DFT results

Ba2 Br6 K1 Na1 (R3, No. 146), -1.5% equibiaxial strain in (0001)
functional: evGW@r²SCAN
computed smallest direct gap: 7.685 eV

Br4 Sn1 (P-43m, No. 215)
functional: r²SCAN+D3(BJ)
computed smallest direct gap: 2.392 eV

Lu2O2S (P-3m1), on the lattice of Sc2O2S
functional: DFT (LDA)
computed smallest direct gap: 3.183 eV
measured: unstrained Lu2O2S (P-3m1): band gap 4.48 eV (powder, diffuse reflectance)

AgRhS2 (P-3m1)
functional: SG4
remark: doubtful: the gap is so narrow that the bands may be crossed or inverted
computed smallest direct gap: 0.252 eV

Cs1 Na2 Rb1 Se2 (P4mm, No. 99)
functional: DD-RSH-CAM
computed smallest direct gap: 3.994 eV

Y2C3N6 (C2/m), -2.4% biaxial strain in the (001) plane
functional: LC-ωPBE
computed smallest direct gap: 8.887 eV
strain energy: 8.471 meV/atom
average in-plane stress (σ_xx + σ_yy)/2 (tensile > 0): -4.655 GPa

Ba2 N4 Ti1 Zr1 (P4mm, No. 99)
functional: MN15-L
computed smallest direct gap: 1.363 eV

RbAg2AuS2 (C2/m), -0.8% biaxial strain in the (010) plane
functional: r²SCAN+rVV10
computed smallest direct gap: 2.326 eV

K1 Sb1 Sn1 (P3m1, No. 156)
functional: PBEsol+D3
computed smallest direct gap: 0.342 eV

Ge2TiF8 (C2/m)
functional: DSH
computed smallest direct gap: 5.732 eV

Al1 Au1 S2 (I-42d, No. 122)
functional: TPSSh
computed smallest direct gap: 1.638 eV

Rb5CuSbAs (R3m)
functional: optPBE-vdW
computed smallest direct gap: 0.759 eV

B3 P2 Sb1 (P3m1, No. 156), -0.75% equibiaxial strain in (0001)
functional: DFT-HSE06
computed smallest direct gap: 2.413 eV

Be1 Cd2 Hg1 S4 (Pmm2, No. 25)
functional: DFT-HSE06
computed smallest direct gap: 1.917 eV

Sb3 Sc1 Se1 Te5 (Pm, No. 6)
functional: DFT (LDA)
computed smallest direct gap: 0.469 eV

O8 Sr3 Ta2 (R-3m, No. 166)
functional: HSEsol
computed smallest direct gap: 5.606 eV

Cd2 Mg1 S2 Te1 (P3m1, No. 156), +1.5% equibiaxial strain in (0001)
functional: DFT-PBEsol
computed smallest direct gap: 0.217 eV

Br6 In1 K2 Tl3 (C2, No. 5), (001) biaxial strain, ε_∥ = +1.5%, ε_⊥ = 0
functional: DFT-HSE06
computed smallest direct gap: 3.374 eV

ilmenite-type NaNbO3
functional: PBE0-1/3
computed smallest direct gap: 7.232 eV
measured: NaNbO3 (Pbcm): smallest direct gap 4.45 eV (295 K, spectroscopic ellipsometry)

F1 I2 Y1 (P6_3/mmc, No. 194), (11-20) biaxial strain, ε_∥ = +3%, ε_⊥ = 0
functional: MS-B86bl
computed smallest direct gap: 3.061 eV

Ca2 I1 Sb1 (R-3m, No. 166), keeping the Pb2SbI lattice
functional: revTPSS
computed smallest direct gap: 1.637 eV

I1 La1 Te1 (P4/nmm, No. 129)
functional: QSGW
computed smallest direct gap: 1.612 eV

Cd2 Ge1 Se4 (I-42m, No. 121), +0.8% equibiaxial strain in (001)
functional: DFT-HSE06
computed smallest direct gap: 2.403 eV

SnSi9 (Imm2)
functional: CAM-B3LYP
computed smallest direct gap: 3.700 eV